Computed values

Within DFT-HSE06, AgPt5 (P4/mmm) (+1.6% isotropic strain within the (100) plane) is found to have an average volume per atom of 15.7 Å³ per atom. GaMnInCl6 (P312) was studied in MS2 (remark: doubtful), where its CBM effective mass equals 0.92 m_e. monoclinic AgCNS (under uniaxial strain of +3% in the [100] direction) was studied in N12-SX, where its computed band gap equals 3.45 eV. Measurements on AgCNS (C2/c) find a band gap of 3.4 eV (powder, nanostructure, diffuse reflectance). Zr2Sn2Se7Te (Pm) was studied in PET-OMat-S (machine-learned potential) (remark: doubtful: it includes the strain energy of another functional's geometry), where its ΔEf equals -0.75 eV/atom. Within TPSS, B2 ZnYb (Pm-3m) is found to have an electronic density of states near the Fermi level (within about 0.2 eV) of 0.483 states/eV per atom and a mean Fermi velocity ⟨vF⟩ of 6.659 10⁵ m/s. Within DFT-HSE06, CuK4RbAs2 (R-3m) is found to have a calculated density of 2.958 g/cm3, a mean distance to the closest neighbouring atom of 3.028 Å, a lattice parameter a of 5.736 Å, a unit cell dimension c of 26.91 Å and an average first-shell bond length around the As site of 2.331 Å. W2TaS6 (Cm) (uniaxial ε_[010] = +1.6%, ε⊥ = 0) was studied in rev-vdW-DF2, where its computed band gap equals 0.00 eV. tetragonal spinel V2ZnO4 (+3% isotropic strain within the (100) plane) was studied in BEEF-vdW, where its electronic density of states near the Fermi level (within about 0.4 eV) equals 0.623 states/eV per atom and its largest local magnetic moment (spin contribution) equals 1.677 μ_B. In the lab, unstrained V2ZnO4 (I41/amd) shows an ordered moment of 0.65 μB (for V, 1.8 K, neutron powder diffraction). Within DFT-HSE06, fergusonite NbLuO4 (C2/c) (uniaxial ε_[010] = +2%, ε⊥ = 0) is found to have a computed Eg^dir of 5.411 eV, a mh* (harmonic average over directions) of 1.684 m_e, a strain energy Es of 3.362 meV atom⁻¹ and a σ_uniaxial (tensile > 0) of 4.392 GPa. C2H4Sb4 (P2_1/c) was studied in rVV10, where its lowest zone-centre optic mode frequency (negative when imaginary) equals 18.46 cm-1. Ga2Cu2La (P4/nmm) was studied in HSEsol, where its average volume per atom equals 18.0 Å³ per atom. Within DFT-HSE06, FeSi (P6_3/mmc) (hexagonal wurtzite as starting point) is found to have a magnetic moment per atom of 1.13 μB per atom. Experimentally, FeSi (phase not stated) has a saturation moment per atom of 0.1 μB (5 K, disordered alloy, per Fe atom, magnetisation measurements). YHf2NbO8 (I-4m2) was studied in mBJ, where its CBM effective mass equals 1.41 m_e. Within DFT-PBEsol, TaLaN2O (Fmmm) (-1.5% isotropic strain within the (001) plane) is found to have a mh* (harmonic average over directions) of 0.294 m_e, a strain energy Es of 8.322 meV atom⁻¹ and a mean biaxial stress (tension positive) of -6.845 GPa. Within r2SCAN+D3(BJ), Sb2As2Te3 (Pm) (at 6 GPa) is found to have a maximum first-shell bond length around arsenic of 3.036 Å and a relative volume variation of -10.69 %. Within DFT-PBEsol, Pb3SnZn2Rh8Fe2 (I4/mmm) (under uniaxial strain of -1.6% in the [001] direction) is found to have a lattice parameter a of 5.984 Å, a unit cell dimension c of 13.61 Å, a calculated density of 12.31 g/cm3, a mean distance to the closest neighbouring atom of 2.696 Å, a shortest Pb–X distance (X in the first shell) of 2.723 Å and a maximum first-shell bond length around lead of 2.992 Å.